Simulation summary

r²SCAN run on LuLiGe (space group P63/mmc) finished: volume = 19 Å³ per atom
GGA-PBE run on CrTl2O4 (space group Fddd) finished: volume = 20 Å³ per atom [measured: CrTl2O4 (Pnma): volume 17.91 Å³/atom (diffraction)]
GGA-PBE run on Ga3Hf2 (space group Fdd2) finished: volume = 18 Å³ per atom [measured: volume 17.53 Å³/atom (diffraction)]
r²SCAN run on RuMn2P2 (space group P42/nmc) finished: volume = 13 Å³ per atom
r²SCAN run on Pd6As2Se11 (space group P1) finished: volume = 26 Å³ per atom
r²SCAN run on SnLi2Rb2O4 (space group P21/c) finished: volume = 17 Å³ per atom
GGA-PBE run on Au2Hf3 (space group P42/mnm) finished: volume = 20 Å³ per atom
GGA-PBE run on NbMn2As (space group Fm-3m) finished: volume = 13 Å³ per atom
r2SCAN+U run on FeCoCsO4 (space group I-4) finished: volume = 20 Å³ per atom
r²SCAN run on HgBaS2 (space group Pmc21) finished: volume = 28 Å³ per atom [measured: volume 27.86 Å³/atom (296 K, diffraction)]
r²SCAN run on C3H3N3Cl4 (space group C2) finished: volume = 17 Å³ per atom
r²SCAN run on OsCoS4 (space group P21/c) finished: volume = 15 Å³ per atom
r²SCAN run on AlMn4 (space group P41212) finished: volume = 14 Å³ per atom
r2SCAN+rVV10 run on CoAsS3 (space group Pnma) finished: volume = 17 Å³ per atom
r2SCAN+U run on Nb2Mn2O9 (space group P1) finished: volume = 11 Å³ per atom
GGA-PBE run on Nowotny–Juza MgLiAs finished: volume = 20 Å³ per atom
r2SCAN+rVV10 run on ReOCl2 (space group C2/m) finished: volume = 19 Å³ per atom
r²SCAN run on Ti2NpO6 (space group C2/m) finished: volume = 12 Å³ per atom
GGA-PBE run on Co3CeSi2 (space group P6/mmm) finished: volume = 14 Å³ per atom
r²SCAN run on Ga2Te5 (space group I4/m) finished: volume = 33 Å³ per atom
r²SCAN run on SrWO4 (space group I41/amd) finished: volume = 17 Å³ per atom
r²SCAN run on Be9Ni8Y2 (space group R-3m) finished: volume = 11 Å³ per atom
r2SCAN+rVV10 run on Ca2Y2S5 (space group Cmc21) finished: volume = 24 Å³ per atom
r²SCAN run on MgHAsO4 (space group Pm) finished: volume = 9 Å³ per atom